RbAlI4O12 (space group C2) was studied in HSE06, where its density equals 4.379 g/cm³, its mean distance to the nearest neighbour equals 1.856 Å, its lattice constant a equals 13.37 Å, its lattice constant b equals 5.398 Å, its lattice constant c equals 9.236 Å and its β of the conventional cell equals 112.5 °.
InAlO3 (space group R3c) (-1% biaxial strain in the (0001) plane) was studied in PBEsol (remark: without LO-TO splitting), where its highest zone-center phonon equals 689 cm-1.
Within r2SCAN-L, Hf<sub>2</sub>Zr<sub>3</sub>N<sub>4</sub> (space group P-3m1) (+1.5% biaxial strain in the (0001) plane) (remark: doubtful: the average over energy may be far from the value at the Fermi level itself, and can even change the other way) is found to have a density of states within about 0.2 eV of the Fermi level of 0.443 states/eV per atom.
Within LDA, carbon disulfide (CS<sub>2</sub>) (space group P4<sub>2</sub>/mnm) (at 2 GPa) is found to have a lowest optical phonon at the zone centre (negative if imaginary) of 82.31 cm⁻¹.
Ge<sub>8</sub>SiC<sub>7</sub> (space group P3m1) (-0.8% biaxial strain in the (0001) plane) was studied in GFN1-xTB (tight binding) (remark: doubtful: it relaxed to a cell whose proportions differ from the given one's by over 8%), where its volume equals 14.1 Å³/atom.
Within r2SCAN+D3(BJ), TiPt<sub>2</sub>Se<sub>3</sub>Te<sub>3</sub> (space group P3m1) is found to have a volume of 23.6 Å³/atom.
Within rVV10, C<sub>16</sub>H<sub>11</sub>ClO (space group P1) is found to have a volume of 9.9 Å³/atom. When C16H11ClO (P1) is measured, the volume is 10.22 Å³/atom (100 K, diffraction).
Within r²SCAN, Hf<sub>2</sub>Zr<sub>4</sub>RuSn<sub>2</sub> (space group Amm2) is found to have an elastic Debye temperature of 288.8 K.
Within LDA, TaFeTe<sub>2</sub> (space group P3m1) (spins up-up-down) (remark: doubtful: it includes the strain energy of another functional's geometry) is found to have an energy relative to the parallel start of -2.911 meV per Fe atom.
FePdAs (space group P4/nmm) was studied in r²SCAN, where its formation energy equals -0.18 eV/atom.
Within r²SCAN, Pb4GeSi7 (space group P3m1) (at 4 GPa) (remark: doubtful: the cell's symmetry or starting geometry may have kept it from a lower structure) is found to have a volume of 24.3 Å³/atom.
SrAg<sub>4</sub> (space group I4/mmm) (-0.8% biaxial strain in the (100) plane) was studied in r²SCAN, where its calculated band gap equals 0.00 eV.
Ca<sub>3</sub>SiO (space group Imma) (-2% uniaxial strain along [100]) was studied in MACE-MPA-0+D3(BJ) (machine-learned potential), where its volume equals 20.5 Å³/atom. As measured, unstrained Ca3SiO (Pnma) has a volume of 20.98 Å³/atom (diffraction).
Hf4WN4 (space group I4/m) was studied in HSE06, where its calculated band gap equals 0.00 eV.
Within r²SCAN, HgSe2 (space group Fm-3m) is found to have a density of 7.760 g/cm³, a mean distance to the nearest neighbour of 2.921 Å, a lattice constant a of 6.745 Å and a mean distance from the Hg site to its 8 nearest neighbours of 2.921 Å.
Within r²SCAN, Ca<sub>4</sub>WSnO<sub>8</sub> (space group P4/mmm) (on the lattice of Sr4WSnO8) is found to have a density of states within about 0.4 eV of the Fermi level of 0.184 states/eV per atom.